DFT results

Crystal, Symmetry, Functional, Volume [Å³/atom], measured
LaH2F, #191, r2SCAN, 17.6, -
InGaN2, #115, PBEsol, 13.3, -
galena (PbS), #225, WC, 26.2, "volume 26.06 Å³/atom (250 K, diffraction)"
YSc2N3, #139, PET-MAD-S 1.6 (machine-learned potential), 12.5, -
InSbTe3, #160, PBE+D3(BJ), 30.8, -
HfTiSi4, #22, PBE, 15.3, -
Sc2InGaO6, #146, PBE, 11.9, -
BaSrTi2O6, #123, LDA, 11.9, -
BiSbS3, #160, PBE+D3(BJ), 24.6, -
AlIn5N6, #157, GFN1-xTB (tight binding), 16.5, -
zincite (ZnO), -, PET-OMat-S+D3(BJ) (machine-learned potential), 12.1, "volume 11.90 Å³/atom (298 K, diffraction)"
In3Al2As4P, #1, PET-MAD-S 1.6 (machine-learned potential), 25.5, -